Computed values

potassium chloride, (110) facet, 15.8 Å film | r²SCAN | ionization energy: 6.1 eV [experiment: KCl (Fm-3m): ionisation energy = 8.72 eV (photoelectric threshold)]
rhombohedral molybdenum disulphide, two-dimensional (2D) nanosheet, 3 layers | PBEsol (remark: doubtful) | ionization energy: 5.4 eV [experiment: MoS2 (2H monolayer, P63/mmc): ionisation energy = 6.02 eV (monolayer, UPS)]
SnPbSTe (R3m), (11-20) surface, 6.6 Å film | HSEsol | ionization energy: 4.8 eV
Cd2HgSeTe2 (P3m1), (11-20) surface, 6.8 Å film | LDA | ionization energy: 5.5 eV
YNbO4 (P2/c), (001) surface, 10.6 Å film | PBEsol | ionization energy: 7.2 eV
Sb₂Se₂Te (R3m), two-dimensional (2D) nanosheet, 3 layers | r2SCAN+rVV10 (remark: doubtful) | ionization energy: 4.4 eV
ScBiSSeTe, two-dimensional (2D) nanosheet | r²SCAN (remark: doubtful) | ionization energy: 5.8 eV
ordered In₀.₅Ga₀.₅Sb (P3m1), (112̄0) facet, 8.9 Å film | r2SCAN+rVV10 | ionization energy: 5.0 eV
MgCdTe2 (R3m), (11-20) surface, 7.0 Å film | LDA | ionization energy: 5.7 eV
GaTeCl, Si substituting for Ga in a sheet, 1 in 12 | AM05 (remark: doubtful) | ionization energy: 4.9 eV
3C-aluminum nitride, (110) facet, 4.6 Å film | PBE | ionization energy: 5.2 eV [experiment: AlN (P63mc): ionisation energy = 9.5 eV (air-exposed epitaxial film, unchanged after sputter and anneal, synchrotron ARUPS)]
Pt₂Pd₂Se₄Te₃S, two-dimensional (2D) nanosheet | PBE0@PBE (remark: doubtful) | ionization energy: 6.1 eV
TiO2 (P6222), (11-20) surface, 12.4 Å film | r²SCAN | ionization energy: 7.6 eV [experiment: TiO2 (phase not stated): ionisation energy = 7.3 eV]
In₅GaSe₆ (Cm), two-dimensional (2D) nanosheet, 2 layers | PBE+D3(BJ) (remark: doubtful) | ionization energy: 5.7 eV
hexagonal gadolinia, (0001) facet, 5.8 Å film | PBEsol | ionization energy: 5.8 eV
4H-germanium, (0001) facet, 13.2 Å film, hydrogen-capped | HSE06 | ionization energy: 4.7 eV
MnBi2Te4, sheet | PBEsol+U | ionization energy: 5.0 eV
SnPbSi3CGe4 (Cm), (010) surface, 3.9 Å film | PBE | ionization energy: 4.9 eV
ordered MoSe₁.₇₅S₀.₂₅, two-dimensional (2D) nanosheet | HSE06 (remark: doubtful) | ionization energy: 5.7 eV
barium zinc fluoride (Cmc2₁), (110) facet, 8.0 Å film | PBE0@PBE | ionization energy: 8.6 eV
ZrTi₂SnS₈ (P2), two-dimensional (2D) nanosheet, 2 layers | LDA (remark: doubtful: the cells may differ in a second way, such as a distortion that only some of them made, so their differences needn't come from the stated change) | ionization energy: 6.3 eV
SnSSe (Imma), (110) facet, 10.6 Å film | r²SCAN | ionization energy: 6.0 eV
ilmenite NiTiO3 (R-3), (0001) surface, 9.2 Å film | PBEsol+U | ionization energy: 5.6 eV
ordered Mg₀.₅Cd₀.₅S (P3m1), (112̄0) facet, 4.0 Å film | r2SCAN+D4 | ionization energy: 6.7 eV
Ga2AlAsSb2 (Imm2), (100) surface, 8.6 Å film | WC | ionization energy: 4.6 eV
rock-salt gallium(III) nitride (Fm3̄m), (001) facet, 8.4 Å film | PBE | ionization energy: 4.7 eV [experiment: GaN (P63mc): ionisation energy = 7.5 eV (p-type; sum of electron affinity and band gap)]
ordered Sn₀.₂₅Ge₀.₇₅ (P3m1), (112̄0) facet, 6.2 Å film, hydrogen-capped | PBEsol | ionization energy: 4.9 eV
Mg₂AsCl (R3m), (112̄0) facet, 6.5 Å film | PBE+D3 | ionization energy: 4.6 eV
InAlS3 (Cm), sheet, 1 layer | revPBE+D3(BJ) (remark: doubtful) | ionization energy: 6.4 eV
PbGeAs₂ (Cm), two-dimensional (2D) nanosheet, 2 layers | r²SCAN | ionization energy: 4.9 eV
Pb2TeS (P4/mmm), (110) surface, 9.4 Å film | PBEsol | ionization energy: 4.3 eV
β-germanium(IV) nitride (P6₃/m), (0001) facet, 6.2 Å film | BLYP | ionization energy: 6.1 eV